Computed values

According to DFT-HSE06, Sb replacing S in AgCNS (space group Pnnm, No. 58) (1 out of 16) has a calculated largest gap near E_F of 1.961 eV, a calculated electronic gap between occupied and empty levels of 0.915 eV, a M_tot per cell of 1 μB and a maximum local spin moment of 0.134 μB. In the lab, AgCNS (C2/c) shows a band gap of 3.4 eV (powder, nanostructure, diffuse reflectance).
According to DFT-PBEsol, the (100) facet of FeCoPt₄Ni₂ (space group I4/mmm, No. 139) (thickness t = 7.6 Å) has a density of states within about 0.2 eV of the Fermi energy of 1.390 states/eV per atom, a spin polarization near the Fermi level of -44.08 % and a maximum local spin moment of 3.143 μB.
According to DFT-HSE06, Hg replacing Cd (site 2 of 3) in Mg₃Cd₃SSe₅ (space group Cm, No. 8) (1 out of 9) has a calculated largest gap near E_F of 2.338 eV and a calculated electronic gap between occupied and empty levels of 2.338 eV.
According to DFT-PBEsol, Al replacing Mg (next to 4 Ag and 4 Mg) in Mg₂LaAg (space group F4̄3m, No. 216) (1 out of 16) has a density of states within about 0.4 eV of the Fermi energy of 0.513 states/eV per atom.
According to DFT-HSE06, the (100) surface of Mg6AuGa (space group I4/mmm) (4.9 Å film) (remark: doubtful) has a density of states within about 0.2 eV of the Fermi energy of 0.333 states/eV per atom.
According to DFT-PBEsol, Mo₂Ru₃Ni (space group P3m1, No. 156) has a lowest optical phonon frequency at Γ (imaginary shown as negative) of 66.95 cm⁻¹.
According to HISS, VNbW₂O₁₀ (space group P4mm, No. 99) (remark: doubtful) has a calculated largest gap near E_F of 2.589 eV.
At the PET-OMAD-S (machine-learned potential) level, the (100) facet of Au₂Ag₃Cu₂ (space group Cmmm, No. 65) (thickness t = 10.2 Å) shows a specific surface energy of 1.25 J m⁻².
According to DFT-HSE06, a (100) film of CaZn2GaAl (about 10 Å thick ({100} on the underlying tetragonal axes), with Sn for the outermost Al) has an electron work function of 4.02 eV.
At the DFT-PBEsol level, the (110) surface of Y3Co2Zn (space group P4/mmm) (9.4 Å film) shows an electron work function of 3.38 eV.
At the DFT-r2SCAN level, neutral S on the Se site in K₂Li₂SSe (space group P4mm, No. 99) (24-atom host supercell, chemical potentials taken from the elemental phases) shows a defect formation enthalpy ΔH_f of -0.10 eV.
According to mBEEF, neutral Ag on the Al site (site 3 of 3) in Y₂AgAl₈ (space group P4/mmm, No. 123) (33 atoms per supercell) has a density of states within about 0.4 eV of the Fermi energy of 0.288 states/eV per atom.
At the r2SCAN+D3(BJ) level, a freestanding sheet of HBiSe₂O₆ (space group Cc, No. 9) (layer count 3) shows a cleavage energy of 0.36 J m⁻².
According to DFT (LDA), As replacing S (site 2 of 2) in TaW₃S₂Se₆ (space group P3m1, No. 156) (1 out of 6) has a density of states within about 0.4 eV of the Fermi energy of 0.309 states/eV per atom.
According to DFT-HSE06, ScIn2N3 (space group P-3m1) (remark: doubtful: it includes the strain energy of another functional's geometry) has a formation energy per atom of -0.50 eV per atom.
According to SCAN+rVV10, Ag replacing Zr in ZrTiTe₄ (space group P2/m, No. 10) (1 out of 4) has a density of states within about 0.4 eV of the Fermi energy of 0.427 states/eV per atom.
At the r2SCAN+rVV10 level, a sheet of Mo2S2SeTe (space group C2/m) (3 layers) (remark: doubtful) shows an E_vac − E_CBM of 3.90 eV.
According to PET-OMat-S (machine-learned potential), SnGeSi14C4 (space group Pm) has an arithmetic mean of the Voigt and Reuss shear moduli of 63.94 GPa, a Young's modulus (Voigt–Reuss–Hill average) of 157.8 GPa, a frequency of the highest optical mode at Γ in the computed cell of 732.9 cm⁻¹, an energy relative to the composition-weighted average of GeSi₇C₂ and SnSi₇C₂ in their R3m forms of -2.026 meV/atom, a VRH Poisson's ratio of 0.234 and an empirical Vickers hardness estimate of 9.655 GPa.
According to r2SCAN+SOC, a neutral vacant Ti site in TiNb₂Al₂ (space group P4/mbm, No. 127) (30-atom host supercell, chemical potentials taken from the elemental phases) has a defect formation enthalpy ΔH_f of 4.04 eV.
At the DFT-r2SCAN level, the (110) surface of HfTaW2Si2 (space group Fmm2) (4.4 Å film) shows a density of states within about 0.2 eV of the Fermi energy of 0.660 states/eV per atom.
At the SCAN+rVV10 level, Ca replacing Lu in LuO₂ (space group C2/m, No. 12) (1 out of 8) shows a M_tot per cell of 0.999 μB and a maximum local spin moment of 0.114 μB.
According to DFT-HSE06, Sn3Si3N8 (space group P-6) has a calculated largest gap near E_F of 2.819 eV and a calculated electronic gap between occupied and empty levels of 2.819 eV.
At the PET-OMAD-S (machine-learned potential) level, a neutral vacant Ge site (site 1 of 5) in Ge₅Si₅C₂ (space group P1, No. 1) (48-atom host supercell, chemical potentials taken from the elemental phases) shows a defect formation enthalpy ΔH_f of -0.10 eV.
At the HISS level, the (101) facet of TiAu₂ (space group I4/mmm, No. 139) (thickness t = 15.8 Å) shows a density of states within about 0.2 eV of the Fermi energy of 0.258 states/eV per atom, a spin polarization near the Fermi level of 5.71 % and a maximum local spin moment of 1.219 μB.